DFT results

| crystal | symmetry | case | theory | result | measured |
|---|---|---|---|---|---|
| CsCu2Br3 | Cmcm | - | HSE06 hybrid DFT | theoretical smallest direct gap 3.457 eV | optical gap 3.89 eV (powder, photoluminescence excitation peak at room temperature) |
| CaOsS₃ | I4/mcm, no. 140 | - | BLYP | energy of formation -0.70 eV/atom | - |
| ordered In₀.₂₅Ga₀.₅Al₀.₂₅Sb | Pmm2, no. 25 | - | TPSS | theoretical smallest direct gap 0.272 eV | - |
| AuCuMn₂Sb₂ | Cm, no. 8 | +0.5% uniaxial strain along [001] | MACE-MPA-0 (machine-learned potential) | volume 20.8 Å³/atom | - |